Task: estimate the HSE06 result for BeSiN2 (Cm).
Answer: theoretical E$_{g}$^dir 5.30 eV

Task: estimate the r2SCANh result for MnSb2O6 (P42/mnm).
Answer: theoretical E$_{g}$^dir 0.68 eV and D$_{calc}$ 6.29 g/cm³
As measured, MnSb2O6 (P321) has a band gap of 1.78 eV (nanostructure, photoacoustic spectroscopy).

Q: What does r2SCAN+U give for K$_{2}$CoZrO$_{4}$ (I$\bar{4}$)?
A: The theoretical E$_{g}$^dir is 3.05 eV.

Q: What does r2SCAN give for FeCrS$_{3}$ (Pnma)?
A: The theoretical E$_{g}$^dir is 0.77 eV.

Task: estimate the HSE06 result for B$_{3}$O$_{3}$N (R32).
Answer: theoretical E$_{g}$^dir 5.99 eV

Q: What does HSE06 give for cotunnite-type SrH$_{2}$?
A: The theoretical E$_{g}$^dir is 4.91 eV.

Task: estimate the r2SCAN result for KLaTi$_{2}$O$_{6}$ (P4/mmm).
Answer: theoretical E$_{g}$^dir 2.49 eV

Task: estimate the r2SCAN result for Ba2BC2N2(CN) (P21/m).
Answer: theoretical E$_{g}$^dir 1.77 eV

Task: estimate the HSE06 result for CsF$_{2}$ (I4/mmm).
Answer: theoretical E$_{g}$^dir 2.80 eV

Q: What does HSE06 give for Ca$_{2}$Zn$_{2}$TiN$_{4}$ (C2/m)?
A: The theoretical E$_{g}$^dir is 1.69 eV.

Task: estimate the r2SCAN result for Cs18Cu5O6Te6 (P-1).
Answer: theoretical E$_{g}$^dir 0.28 eV

Q: What does PBE0 give for MgHfO$_{3}$ (R3c)?
A: The theoretical E$_{g}$^dir is 7.66 eV, the D$_{calc}$ is 7.32 g/cm³ and the signed distance to the hull of all other phases (positive above) is 30 meV per atom.

Task: estimate the HSE06 result for LiMg2AgC6 (P1).
Answer: theoretical E$_{g}$^dir 3.51 eV

Task: estimate the r2SCANh result for Sr$_{2}$(SeO$_{3}$)(SeO$_{4}$) (P$\bar{1}$).
Answer: theoretical E$_{g}$^dir 5.50 eV, D$_{calc}$ 4.36 g/cm³ and signed distance to the hull of all other phases (positive above) 10 meV per atom

Q: What does HSE06 give for Ag$_{3}$SbO$_{4}$ (P2/c)?
A: The theoretical E$_{g}$^dir is 1.28 eV, the D$_{calc}$ is 7.52 g/cm³ and the signed distance to the hull of all other phases (positive above) is 27 meV per atom.

Q: What does HSE06 give for Tl$_{2}$CdSc$_{2}$Te$_{5}$ (P3m1)?
A: The theoretical E$_{g}$^dir is 1.42 eV, the D$_{calc}$ is 6.36 g/cm³ and the signed distance to the hull of all other phases (positive above) is 23 meV per atom.

Task: estimate the HSE06 result for Tl2TeCl6 (Fm-3m).
Answer: theoretical E$_{g}$^dir 3.36 eV

Task: estimate the HSE06 result for HgBrCl (Cmc2$_{1}$).
Answer: theoretical E$_{g}$^dir 3.54 eV

Task: estimate the r2SCANh result for Cu$_{4}$TiS$_{4}$ (I$\bar{4}$2m).
Answer: theoretical E$_{g}$^dir 2.57 eV, D$_{calc}$ 4.60 g/cm³ and signed distance to the hull of all other phases (positive above) -60 meV per atom

Q: What does HSE06 give for La2TaSbO8 (P2)?
A: The theoretical E$_{g}$^dir is 5.10 eV, the D$_{calc}$ is 7.06 g/cm³ and the signed distance to the hull of all other phases (positive above) is 27 meV per atom.

Q: What does HSE06 give for Li$_{5}$Nd$_{4}$LuSe$_{2}$S$_{8}$ (P1) (remark: 4f levels left out)?
A: The theoretical E$_{g}$^dir is 3.32 eV and the theoretical band gap with SOC is 3.18 eV.

Q: What does PBE give for Cs$_{3}$BO$_{3}$ (C2) (ISPIN = 1)?
A: The theoretical E$_{g}$^dir is 1.42 eV.

Q: What does HSE06 give for KPdF3 (Pm-3m)?
A: The theoretical E$_{g}$^dir is 4.04 eV and the D$_{calc}$ is 4.25 g/cm³.
As measured, KPdF3 (orthorhombic, GdFeO3 type, Pnma) has a density of 4.4 g/cm³ (calculated from X-ray cell).

Task: estimate the HSE06 result for Y$_{4}$SbO$_{4}$Br (Cmmm).
Answer: theoretical E$_{g}$^dir 2.03 eV